Calculated properties

silicon(IV) oxide [P-1]; HSE06@PBE; calculated widest gap near the Fermi level: 7.649 eV; calculated gap between filled and empty levels: 7.649 eV; vs observed: SiO2 (quartz, P3121): band gap = 9.3 eV (single crystal, 298 K, indirect)
InN<sub>6</sub>Sc<sub>3</sub>Y<sub>2</sub> [Pm], neutral point defect V<sub>N</sub> (site 6 of 6), 36 atoms/cell; PBE; mean outward shift of the defect site's first shell of neighbours: 0.018 Å; largest shift of a host atom: 0.179 Å
aluminium antimonide, (110) slab, t ≈ 9 Å, outermost Sb atoms replaced with P; PBE; calculated smallest direct gap: 0.773 eV
BiSbSeTe<sub>2</sub> [R3m], nanosheet, thickness of 2 layers; HSE06@PBE; calculated smallest direct gap: 0.736 eV
Br<sub>2</sub>Cl<sub>2</sub>MnNi [C2/m], nanosheet, thickness of 2 layers; rVV10; magnetic moment: 1.17 μB per atom
BaCaSn2O6 [Fm-3m, cubic]; LDA; calculated band gap: 0.70 eV
rock-salt calcium monotelluride, (110)-oriented surface, d<sub>slab</sub> = 11.1 Å; LDA; ionization energy: 4.06 eV
cubic tin(IV) oxide [Pa-3], point defect In<sub>Sn</sub>, site fraction 1/8; PBE; lattice constant a: 5.192 Å; mean distance from the doped site to its 6 nearest neighbours: 2.192 Å; change in volume per atom: 1.289 %
scandium(III) phosphate [I-4], (100)-oriented surface, d<sub>slab</sub> = 8.6 Å; r2SCAN; ionization energy: 7.01 eV
niobium monoarsenide [I4<sub>1</sub>md], (110)-oriented surface, d<sub>slab</sub> = 4.8 Å; HSE06; calculated band gap: 0.00 eV; vs observed: bulk NbAs (I41md): band gap = 0 eV (a metal, no gap)
Al<sub>3</sub>As<sub>4</sub>Ga<sub>2</sub>Sb [R3m], (11-20)-oriented surface, d<sub>slab</sub> = 8.1 Å; r2SCAN (remark: doubtful: it includes the strain energy of another functional's geometry); surface energy: 0.71 J/m²
TiSnSe4 [P2/m], P substituting for Se (next to 1 Sn and 2 Ti), 1 in 16; r2SCAN (remark: doubtful: it includes the strain energy of another functional's geometry); substitution energy: 1.55 eV